Ti2TaW5 (C2/m), ε_biax = +1.5% in the (001) plane by r2SCAN meta-GGA -> calculated band gap 0.00 eV
RuRh2Pt (P4/mmm) by DFT (PBEsol) -> resistivity times mean free path, ρλ (mean over directions) 4.955 10⁻¹⁶ Ω m², resistivity times mean free path, ρλ (in the basal plane) 4.304 10⁻¹⁶ Ω m², resistivity times mean free path, ρλ (along c) 7.104 10⁻¹⁶ Ω m², Poisson's ratio (Hill average) 0.266, longitudinal speed of sound in a polycrystal 5.938 km/s, transverse speed of sound in a polycrystal 3.352 km/s
Pd3Pt3Ag2 (P2/m) by DFT (PBEsol) -> volume 15.1 Å³ per atom
Ag2CaPbBr6 (R3), fixed Na2CaPbBr6 cell by r2SCAN meta-GGA -> lowest optical phonon at the zone centre (negative if imaginary) 33.94 cm⁻¹
K3LiO2 (Ibam) by DFT (PBEsol) -> volume 19.3 Å³ per atom
KLiO (Cmce), +0.75% shear deformation between [100] and [010] by evGW0@r²SCAN -> calculated band gap 5.06 eV
TaTiCrRu (P4mm) by MACE-MPA-0 (machine-learned potential) -> shear modulus (Hill average) 99.74 GPa, Young's modulus (Hill average) 258.5 GPa, elastic constant C11 416.9 GPa, elastic constant C12 112.0 GPa, elastic constant C13 108.5 GPa, elastic constant C33 407.4 GPa
LT-ZrMo2O8, ε_biax = +0.8% in the (001) plane by B1WC -> calculated smallest direct gap 4.719 eV
PbCd4TeSe4 (Cm) by r2SCAN meta-GGA -> highest zone-centre vibration of the computed cell 187.6 cm⁻¹, energy of mixing from PbCd4Te5 and PbCd4Se5 in the Imm2 structure 1.89 meV/atom
P8Se3S (P1) by r²SCAN+D3(BJ) -> density 3.078 g/cm³, mean distance to the nearest neighbour 2.236 Å, lattice constant a 5.725 Å, lattice constant b 6.553 Å, lattice constant c 7.996 Å, mean distance from Se to its 2 nearest neighbours 2.293 Å
BaS3 (Aea2), uniaxial strain ∥ [010]: +2.4% by DD-PBE0+SOC -> calculated smallest direct gap 2.661 eV; vs experiment: BaS3 (P-421m): optical gap 2.6 eV (give or take 0.1, at room temperature, from a Tauc plot of transmittance, on a polycrystalline film)
La4CuIn3 (Pmm2) by r2SCAN meta-GGA -> lattice constant a 4.596 Å, lattice constant b 4.796 Å, lattice constant c 11.28 Å, density 6.439 g/cm³, mean distance to the nearest neighbour 2.992 Å, shortest distance from La to its first shell of neighbours 3.027 Å
Ta2AlCo5 (C222) by r2SCAN meta-GGA -> density 11.24 g/cm³, mean distance to the nearest neighbour 2.524 Å, lattice constant a 5.152 Å, lattice constant b 7.530 Å, lattice constant c 5.204 Å, mean distance from Al to its 12 nearest neighbours 2.626 Å
pyrochlore Lu2Ge2O7 by HSE06 hybrid DFT -> calculated smallest direct gap 5.493 eV
LiBa2AgAs2 (P-6m2) by mBJ -> hole mass (harmonic mean over directions) 0.183 m_e
Ba2RuBO6 (Fm-3m) by r2SCAN meta-GGA (remark: not the ground state; without LO-TO splitting) -> highest zone-center phonon 629 cm⁻¹
Li3AgTe (P6_3/m) by SevenNet-l3i5 (machine-learned potential) -> volume 23.2 Å³ per atom
SnSiO4 (P2/c) by DFT (PBEsol) -> lowest optical phonon at the zone centre (negative if imaginary) 151.9 cm⁻¹, mean electronic relative permittivity 4.218, mean lattice thermal conductivity at 300 K 18.96 W/(m K), mean lattice thermal conductivity at 300 K with a single isotope of each element 19.55 W/(m K), long-wavelength refractive index (mean over directions) 2.054
Ti2NbSi2 (P4/mbm), uniaxial strain ∥ [110]: +1.5% by r2SCAN meta-GGA -> lowest optical phonon at the zone centre (negative if imaginary) 122.5 cm⁻¹
LiCdIrH6 (F-43m) by HSE06 hybrid DFT -> calculated band gap 4.41 eV
Ag3Ge (Pm-3m) by HSE06 hybrid DFT (remark: doubtful: it includes the strain energy of another functional's geometry) -> formation energy 0.12 eV per atom
Hf2ZnN (R-3m) by mBEEF -> volume 15.1 Å³ per atom
TaMo8 (I4/mmm), +2.25% shear deformation between [001] and [100] by MACE-MPA-0 (machine-learned potential) (remark: without LO-TO splitting) -> highest zone-center phonon 258 cm⁻¹
chalcostibite CuSbS2, uniaxial strain ∥ [010]: -1.6% by r2SCAN meta-GGA -> calculated band gap 0.99 eV; vs experiment: unstrained CuSbS2 (Pnma): band gap 1.4 eV (powder, diffuse reflectance)
In2Al5As4P3 (R3m) by PET-MAD-S 1.6 (machine-learned potential) (remark: without LO-TO splitting) -> highest zone-center phonon 439 cm⁻¹
Zr2P2S (I4/mmm) by rSCAN -> density of states within about 0.2 eV of the Fermi level 0.173 states/eV per atom
Li2LaAlTe4 (P2/m) by r2SCAN meta-GGA -> volume 28.5 Å³ per atom
Cr2FeAl (Pmmm), -2.4% biaxial strain in the (001) plane by r2SCAN meta-GGA -> lowest optical phonon at the zone centre (negative if imaginary) 145.4 cm⁻¹
Zn2SeTe (P3m1) by Stillinger-Weber (force field) -> shear modulus (Hill average) 30.07 GPa, Young's modulus (Hill average) 79.41 GPa, elastic constant C11 131.7 GPa, elastic constant C12 62.43 GPa, elastic constant C13 45.44 GPa, elastic constant C33 102.7 GPa
Mg2Zn2S3Se (P3m1), uniaxial strain ∥ [11-20]: +2% by r2SCAN meta-GGA -> calculated band gap 2.37 eV
Pt2GaSi (P4/mmm) by DFT (PBEsol) -> density of states within about 0.2 eV of the Fermi level 0.335 states/eV per atom, mean Fermi velocity 8.070 10⁵ m/s, Drude plasma energy (mean over directions) 6.597 eV, Drude plasma energy (in the basal plane) 6.798 eV, Drude plasma energy (along c) 6.175 eV, resistivity times mean free path, ρλ (mean over directions) 10.05 10⁻¹⁶ Ω m²
AuGeAs2 (C2/m), +2% biaxial strain in the (100) plane by MACE-MPA-0 (machine-learned potential) -> volume 21.8 Å³ per atom